| Compound | Space group | System | expt. | Method | Remark | Result |
|---|---|---|---|---|---|---|
| Hf3MoC4 | I4/mmm, #139 | - | - | r2SCAN+SOC | - | formation energy from the elements -0.8 eV atom⁻¹ |
| LiLa2AuO2S2 | P-4m2, #115 | - | - | GGA-PBEsol | - | Debye temperature from elastic constants 297.7 K |
| alpha-CF4 | C2/c | at 1.5 GPa | CF4 (C2/c) at ambient pressure: volume = 13.32 Å³/atom (diffraction) | PET-OMat-S+D3(BJ) (machine-learned potential) | - | mean atomic volume 12 Å^3/atom |
| BaRu2AsP | I4mm, #107 | - | - | r2SCAN-L | - | formation energy from the elements -0.9 eV atom⁻¹ |
| Cu3In2 | C2/m, #12 | - | - | PET-OMAD-S (machine-learned potential) | - | bulk modulus B_0 97 GPa |
| SnTiO3 | I4/m | - | SnTiO3 (R-3): highest zone-centre phonon = 706 cm⁻¹ (powder, 300 K, Raman) | SevenNet-0 (machine-learned potential) | without LO-TO splitting | ω_max(Γ) 773 cm-1 |
| CuAlF6 | P-3, #147 | -2.4% equibiaxial strain in (0001) | - | MACE-MPA-0+D3(BJ) (machine-learned potential) | - | mean atomic volume 11 Å^3/atom |
| PbTe2 | I4/mcm, #140 | - | - | LDA | - | bulk modulus B_0 48 GPa |
| TiCo3B2 | P6/mmm | - | - | TASK | - | calculated energy band gap 0.0 eV |
| Sc4RuCu2Zn | R-3m | on the lattice of Sc4RuPd2Zn | - | WC | - | average DOS within approximately ±0.2 eV of the Fermi level 0.713 states/eV per atom |
| Cu4ZrSnO6 | Cm, #8 | - | - | r²SCAN | - | density ρ 6.117 g/cm3; average nearest-neighbor distance ⟨d_NN⟩ 1.968 angstrom; unit-cell edge length a 5.811 angstrom; lattice parameter b 9.585 angstrom; unit cell dimension c 5.657 angstrom; conventional unit cell angle β 105.2 deg |
| Rb3IrH6 | Fm-3m | at 3 GPa | - | HSEsol | - | calculated minimum direct band gap 4.750 eV; median energy of optical excitations 9.106 eV |